Computed values

ZnHgSSe (P3m1)
functional: TASK
calculated band gap: 1.3 eV

GaAlS3 (Cmc21), -2.25% (010) biaxial strain, out-of-plane dimension fixed
functional: r2SCAN+D3(BJ)
calculated band gap: 3.0 eV

Ti4Te5S (C2/m), lattice fixed to that of Zr4Te5S
functional: BEEF-vdW
calculated band gap: 0.0 eV

3R-CuAlO2
functional: r2SCAN0
calculated band gap: 4.5 eV

Ti2V3Rh (R-3m)
functional: r²SCAN
calculated band gap: 0.0 eV

La7YO12 (Pm), +1.6% biaxial strain parallel to (001)
functional: B3PW91
calculated band gap: 4.3 eV

MgAlInGeO6 (R3), lattice fixed to that of MgAlInSnO6
functional: HSE06
calculated band gap: 4.2 eV

Ta2W3Al2 (R-3m)
functional: HSEsol+SOC
calculated band gap: 0.0 eV

MgRh2S4 (Fd-3m), on the lattice of MnRh2S4
functional: PBEsol
calculated band gap: 0.8 eV

V2InO6 (C2/m), +0.75% biaxial strain in the (001) plane
functional: PBEsol+DMFT
calculated band gap: 0.0 eV

CdSiP2 (I-42d)
functional: LDA
calculated band gap: 1.3 eV
lab value: band gap = 2.2 eV

In2AlGaSe6 (P1), +0.75% [001] uniaxial strain
functional: GLLB-SC
calculated band gap: 2.3 eV

MgNi5Sn (P4/mmm)
functional: PBEsol+SOC
calculated band gap: 0.0 eV

MnRhCoSi (F-43m), -2% biaxial strain parallel to (001)
functional: HSE12
calculated band gap: 0.0 eV

Au5Zn4Ge (P4/mmm), at 4 GPa
functional: HSE06
calculated band gap: 0.0 eV

In2AlP2As (P3m1), +1.6% biaxial strain in the (0001) plane, other dimensions held
functional: HSE06
calculated band gap: 1.3 eV